First-principles data

Q: What does r2SCAN+U give for orthorhombic VMgSiO4 in Imma, #74?
A: The maximum on-site magnetic moment is 2.14 μ_B, the volume magnetization μ0M is 0.00 T and the E(lowest non-FM order) − E(FM) is -238 meV per magnetic atom.

Task: estimate the r2SCAN+D4 result for PtGa2V2Te7 in P3m1.
Answer: maximum on-site magnetic moment 2.44 μ_B, volume magnetization μ0M 0.00 T and E(lowest non-FM order) − E(FM) -91 meV per magnetic atom

Task: estimate the DFT-r2SCAN result for rhombohedral V2ZrCrO6 in R3, #146.
Answer: maximum on-site magnetic moment 2.28 μ_B, volume magnetization μ0M 0.22 T and E(lowest non-FM order) − E(FM) -45.2 meV per magnetic atom

Q: What does DFT-r2SCAN give for tetragonal ZnNi4Co3 in I4/mmm, #139?
A: The maximum on-site magnetic moment is 2.06 μ_B, the volume magnetization μ0M is 1.08 T, the absolute value of the spin polarization at EF is 55 % and the E(lowest non-FM order) − E(FM) is 92 meV per magnetic atom.

Q: What does DFT-r2SCAN give for cubic Ni3Sb in Pm-3m, #221 (remark: the magnetic order is undecided)?
A: The maximum on-site magnetic moment is 0.13 μ_B, the volume magnetization μ0M is 0.09 T, the absolute value of the spin polarization at EF is 21 % and the E(lowest non-FM order) − E(FM) is 1.3 meV per magnetic atom.

Q: What does DFT-r2SCAN give for monoclinic FeSbTe in P21/c, #14?
A: The maximum on-site magnetic moment is 1.51 μ_B, the volume magnetization μ0M is 0.00 T, the absolute value of the spin polarization at EF is 0.00 % and the E(lowest non-FM order) − E(FM) is -44 meV per magnetic atom.

Q: What does DFT-r2SCAN give for hexagonal AlV3Zr2 in P63/mmc, #194?
A: The maximum on-site magnetic moment is 1.45 μ_B, the volume magnetization μ0M is 0.10 T, the absolute value of the spin polarization at EF is 7 % and the E(lowest non-FM order) − E(FM) is -7 meV per magnetic atom.

Q: What does DFT-r2SCAN give for LaAg2O4 in C2/c?
A: The maximum on-site magnetic moment is 0.38 μ_B, the volume magnetization μ0M is 0.00 T and the E(lowest non-FM order) − E(FM) is -7 meV per magnetic atom.

Task: estimate the DFT-r2SCAN result for Cs2Rb2Se in R-3m (remark: the magnetic order is undecided).
Answer: maximum on-site magnetic moment 0.02 μ_B, volume magnetization μ0M 0.01 T and absolute value of the spin polarization at EF 4 %

Task: estimate the DFT-r2SCAN result for monoclinic IrSr3O6 in P21/c, #14.
Answer: maximum on-site magnetic moment 1.19 μ_B, volume magnetization μ0M 0.00 T and E(lowest non-FM order) − E(FM) -28 meV per magnetic atom

Task: estimate the DFT-r2SCAN result for cubic Ni2LuO4 in Fd-3m, #227.
Answer: maximum on-site magnetic moment 1.33 μ_B, volume magnetization μ0M 0.45 T, absolute value of the spin polarization at EF 100 % and E(lowest non-FM order) − E(FM) 16 meV per magnetic atom

Q: What does DFT-r2SCAN give for trigonal V3TaHf3C3Cl8 in P3m1, #156?
A: The maximum on-site magnetic moment is 2.38 μ_B, the volume magnetization μ0M is 0.00 T, the absolute value of the spin polarization at EF is 0.00 % and the E(lowest non-FM order) − E(FM) is -136 meV per magnetic atom.

Task: estimate the DFT-r2SCAN result for tetragonal Al2Re in I4/mmm, #139.
Answer: maximum on-site magnetic moment 0.49 μ_B, volume magnetization μ0M 0.23 T and absolute value of the spin polarization at EF 54 %

Task: estimate the DFT-r2SCAN result for monoclinic Cu2LaO4 in C2/m, #12.
Answer: maximum on-site magnetic moment 0.58 μ_B, volume magnetization μ0M 0.00 T and E(lowest non-FM order) − E(FM) -16 meV per magnetic atom

Q: What does DFT-r2SCAN give for Fe5B6 in Cmmm?
A: The maximum on-site magnetic moment is 1.90 μ_B, the volume magnetization μ0M is 1.22 T, the absolute value of the spin polarization at EF is 44 % and the E(lowest non-FM order) − E(FM) is 7 meV per magnetic atom.

Q: What does r2SCAN+rVV10 give for orthorhombic AlMnSi in F222, #22?
A: The maximum on-site magnetic moment is 1.57 μ_B, the volume magnetization μ0M is 0.00 T and the E(lowest non-FM order) − E(FM) is -256.6 meV per magnetic atom.

Task: estimate the DFT-r2SCAN result for tetragonal Fe2CsAs2 in I4/mmm, #139.
Answer: maximum on-site magnetic moment 2.97 μ_B, volume magnetization μ0M 0.00 T and E(lowest non-FM order) − E(FM) -418 meV per magnetic atom

Task: estimate the r2SCAN+U result for triclinic V2Ti2CrO8 in P1, #1.
Answer: maximum on-site magnetic moment 2.33 μ_B, volume magnetization μ0M 0.09 T and E(lowest non-FM order) − E(FM) -59 meV per magnetic atom

Task: estimate the r2SCAN+U result for CrTaO4 in P42/n (remark: the magnetic order is undecided).
Answer: maximum on-site magnetic moment 2.45 μ_B, volume magnetization μ0M 0.43 T and E(lowest non-FM order) − E(FM) -1 meV per magnetic atom

Task: estimate the r2SCAN+U result for tetragonal CrPdLiO4 in P4122, #91.
Answer: maximum on-site magnetic moment 2.39 μ_B, volume magnetization μ0M 0.00 T and E(lowest non-FM order) − E(FM) -18 meV per magnetic atom

Task: estimate the r2SCAN+U result for maricite-type VMnAgO4.
Answer: maximum on-site magnetic moment 4.15 μ_B, volume magnetization μ0M 0.00 T and E(lowest non-FM order) − E(FM) -5.2 meV per magnetic atom

Q: What does r2SCAN+U give for monoclinic Hf2Fe4PbSr4Ba4O16Br6 in P2/m, #10?
A: The maximum on-site magnetic moment is 3.82 μ_B, the volume magnetization μ0M is 0.00 T and the E(lowest non-FM order) − E(FM) is -166 meV per magnetic atom.

Task: estimate the DFT-r2SCAN result for tetragonal Mn2NaGe2 in I4/mmm, #139.
Answer: maximum on-site magnetic moment 3.76 μ_B, volume magnetization μ0M 0.00 T, absolute value of the spin polarization at EF 0.00 % and E(lowest non-FM order) − E(FM) -166 meV per magnetic atom

Task: estimate the DFT-r2SCAN result for rhombohedral Bi3FeMn5Sb3 in R3, #146.
Answer: maximum on-site magnetic moment 3.99 μ_B, volume magnetization μ0M 0.95 T, absolute value of the spin polarization at EF 6 % and E(lowest non-FM order) − E(FM) 52 meV per magnetic atom

Q: What does DFT-r2SCAN give for rhombohedral Bi2ZrLu in R-3m, #166 (remark: the magnetic order is undecided)?
A: The maximum on-site magnetic moment is 0.21 μ_B, the volume magnetization μ0M is 0.03 T, the absolute value of the spin polarization at EF is 23 % and the E(lowest non-FM order) − E(FM) is 2 meV per magnetic atom.

Task: estimate the DFT-r2SCAN result for monoclinic Co2CaBa4N4 in P21/c, #14 (remark: the magnetic order is undecided).
Answer: maximum on-site magnetic moment 1.58 μ_B, volume magnetization μ0M 0.18 T and E(lowest non-FM order) − E(FM) 0.0 meV per magnetic atom

Task: estimate the DFT-r2SCAN result for Zn6Mn5Ge3N14 in P3.
Answer: maximum on-site magnetic moment 3.51 μ_B, volume magnetization μ0M 0.00 T, absolute value of the spin polarization at EF 0.00 % and E(lowest non-FM order) − E(FM) -40 meV per magnetic atom

Task: estimate the DFT-HSE06 result for orthorhombic KAgF3 (potassium silver trifluoride) in Pnma, #62.
Answer: maximum on-site magnetic moment 0.58 μ_B, volume magnetization μ0M 0.00 T and E(lowest non-FM order) − E(FM) -57 meV per magnetic atom
In the lab, KAgF3 (Pnma) shows an ordered moment of 0.47 μB (for Ag, give or take 0.15, at 2 K, by neutron diffraction, on a powder).

Q: What does DFT-r2SCAN give for quaternary Heusler CoFeMnSi?
A: The maximum on-site magnetic moment is 2.82 μ_B, the volume magnetization μ0M is 1.08 T, the absolute value of the spin polarization at EF is 98 % and the E(lowest non-FM order) − E(FM) is 59 meV per magnetic atom.
As measured, it has an ordered moment of 2.22 μB (polycrystal, for Mn, 295 K, XMCD sum rules) and a saturation moment per atom of 0.8825 μB (single crystal, 50 K, magnetometry).

Q: What does DFT-r2SCAN give for AlNbO3 in P-1?
A: The maximum on-site magnetic moment is 0.14 μ_B and the volume magnetization μ0M is 0.00 T.

Q: What does r2SCAN+U give for tetragonal Mg3CuO4 in I4/mcm, #140?
A: The maximum on-site magnetic moment is 0.62 μ_B, the volume magnetization μ0M is 0.00 T and the E(lowest non-FM order) − E(FM) is -88 meV per magnetic atom.

Task: estimate the DFT-r2SCAN result for orthorhombic WScGdO6 in Pna21, #33 (remark: the magnetic order is undecided).
Answer: maximum on-site magnetic moment 6.87 μ_B, volume magnetization μ0M 0.00 T and E(lowest non-FM order) − E(FM) 0.0 meV per magnetic atom